How well do first-principles methods describe Pt5InP (P4/mmm)?

Lattice constant a
- calculated, PBEsol: 3.947 Å
- calculated, r²SCAN: 3.963 Å
- calculated, PBE: 3.995 Å
- experiment: 3.947 Å (tetragonal 1-5-1 layered structure, 300 K, synchrotron powder XRD)
- experiment: 3.95 Å (powder, Rietveld refinement)
- experiment: 3.93 Å (tetragonal)

Lattice constant c
- calculated, PBE: 7.076 Å
- calculated, r²SCAN: 7.022 Å
- calculated, PBEsol: 6.978 Å
- experiment: 6.95 Å (tetragonal)